Simulation summary

crystal  symmetry  case  theory  remark  result  observed
TiSiC2  P-4m2  on the lattice of GeSiC2  PBEsol  -  mean electron effective mass 0.51 electron masses  -
Ga2AlAs3  I-4m2  +1.5% uniaxial strain along [100]  r2SCAN  -  volume 23.0 Å³ per atom  -
lithium antimonide  Fm-3m  at 4.5 GPa  PBEsol  -  Poisson's ratio (Hill average) 0.205; longitudinal speed of sound in a polycrystal 5.079 km/s; transverse speed of sound in a polycrystal 3.094 km/s; elastic Debye temperature 409.7 K  -
indium phosphide  -  -1% biaxial strain in the (110) plane  Vashishta (force field)  -  volume 25.0 Å³ per atom  unstrained InP (F-43m): volume 25.27 Å³/atom (diffraction)
wurtzite boron phosphide  -  at 4 GPa  PBEsol on HSE06 bands + spin-orbit coupling  doubtful  electron mobility at 300 K (mean over directions) 3492 cm²/(V s); electron mobility at 300 K (in the basal plane) 2792 cm²/(V s); electron mobility at 300 K (along c) 4894 cm²/(V s); hole mobility at 300 K (mean over directions) 1933 cm²/(V s); hole mobility at 300 K (in the basal plane) 2079 cm²/(V s)  BP (F-43m) at ambient pressure: electron mobility 40 cm²/(V s) (300 K), hole mobility 70 cm²/(V s) (300 K); BP (sphalerite, low-temperature, F-43m) at ambient pressure: hole mobility 70 cm²/(V s) (298 K); BP (zincblende, F-43m) at ambient pressure: electron mobility 40 cm²/(V s) (300 K, approximate)
WTaC2  P3m1  -  PET-OMAD-S (machine-learned potential)  -  volume 13.2 Å³ per atom  -
NbIrCo2  P4/mmm  -  PBEsol  -  formation energy -0.36 eV per atom  -
sodium hydride  Fm-3m  -  PBEsol  -  shear modulus (Hill average) 20.44 GPa; Young's modulus (Hill average) 47.81 GPa; elastic constant C11 47.80 GPa; elastic constant C12 12.29 GPa; elastic constant C44 22.45 GPa  -
cubic rhenium trioxide  -  at 20 GPa  SCAN  doubtful  density of states within about 0.2 eV of the Fermi level 0.194 states/eV per atom  -
fluorite-type platinum dialuminide  -  at 3 GPa  r2SCAN  -  resistivity at 300 K 6.7 μΩ cm  -
palladium  -  at 5 GPa  r2SCAN  -  density of states within about 0.2 eV of the Fermi level 2.004 states/eV per atom; mean Fermi velocity 2.974 10⁵ m/s; Drude plasma energy (mean over directions) 7.481 eV; resistivity times mean free path, ρλ (mean over directions) 4.372 10⁻¹⁶ Ω m²  Pd (Fm-3m) at ambient pressure: plasma energy 5.46 eV (Drude fit by eye to infrared optical constants)
cesium auride  Pm-3m  -  HSE06  -  theoretical smallest direct gap 1.524 eV  -
ordered PtGe0.5Si0.5  P4/mmm  -  r2SCAN  -  formation energy -0.16 eV per atom  -
δ-AuSn  -  -  PBE  -  density of states within about 0.2 eV of the Fermi level 0.336 states/eV per atom; mean Fermi velocity 11.26 10⁵ m/s  -
ordered Cs0.75Rb0.25H  Pm-3m  -  PBEsol  -  hole mass (harmonic mean over directions) 0.574 m_e; shear modulus (Hill average) 7.76 GPa; Young's modulus (Hill average) 18.76 GPa; highest zone-centre vibration of the computed cell 523.1 cm⁻¹; energy of mixing from CsH and RbH in the Fm-3m structure 7.87 meV/atom; Poisson's ratio (Hill average) 0.208  -
L12 LuAl3  Pm-3m  -  PBEsol  -  electrons' mean free path at 300 K 18.74 nm  -
theta-tantalum nitride  -  at 12 GPa  PBEsol  -  volume 10.3 Å³ per atom  TaN (P-6m2) at ambient pressure: volume 10.78 Å³/atom (diffraction)
WMoCGe  P3m1  -  MACE-MPA-0 (machine-learned potential)  -  lowest optical phonon at the zone centre (negative if imaginary) 86.29 cm⁻¹  -
ordered Mg0.5Zn0.5O  P3m1  -  PBEsol+D3  -  theoretical smallest direct gap 1.856 eV  Mg0.5Zn0.5O (alloy, P63mc): band gap 4.5 eV (film)
HfNbC2  P4/mmm  -  PBEsol  -  elastic constant C13 117.6 GPa; elastic constant C33 624.0 GPa; elastic constant C44 181.3 GPa; Drude plasma energy (mean over directions) 6.084 eV; Drude plasma energy (in the basal plane) 5.880 eV; Drude plasma energy (along c) 6.473 eV  -
NbTiN2  P4/nmm  -  r2SCAN  doubtful: it includes the strain energy of another functional's geometry  formation energy -1.46 eV per atom  -
HgZnTe2  P3m1  -  r2SCAN  -  formation energy -0.37 eV per atom  -
Cd2ZnS2Se  I-4m2  -  PBEsol  -  volume 23.8 Å³ per atom  -
rutile tin dioxide  -  -0.8% biaxial strain in the (001) plane  PET-MAD-S 1.6 (machine-learned potential)  -  energy relative to the unstrained cell 1.549 meV/atom; mean in-plane stress, positive in tension -2.609 GPa  -